Calculated properties

Crystal	Symmetry	System	Functional	Bulk modulus B0 [GPa]	lab value
FeCo2Ni	I-4m2, no. 119	-	r2SCAN	207	-
LuBiO3	R3c, no. 161	-	PBEsol+D3(BJ)	124	-
CdZr3O	Cmcm, no. 63	using the MgZr3O cell parameters	PET-MAD-S 1.6 (machine-learned potential)	116	-
NbSnO4	Cmmm, no. 65	-	PET-OMat-S (machine-learned potential)	171	-
Mo8Pd	I4/mmm, no. 139	-	SevenNet-0 (machine-learned potential)	238	-
barium molybdate (BaMoO4)	I41/amd, no. 141	-	HSE06	53	BaMoO4 (scheelite, I41/a): bulk modulus = 56 GPa (high-pressure synchrotron powder X-ray diffraction)
GeSi11	P31m, no. 157	-	PET-OMAD-S (machine-learned potential)	83	-
Ca2Ge3O8	C2/m	-	SevenNet-l3i5 (machine-learned potential)	130	-
NbPd2Au	R-3m, no. 166	using the VPd2Au cell parameters	PET-MAD-S 1.6 (machine-learned potential)	187	-
ordered Mg0.6Hg0.4Te	I-4m2, no. 119	-	PBEsol	38	-
PtCoAl	C2/m	-	PBEsol	207	-
Hf4Fe3Co	P4/mmm, no. 123	-	PBEsol	181	-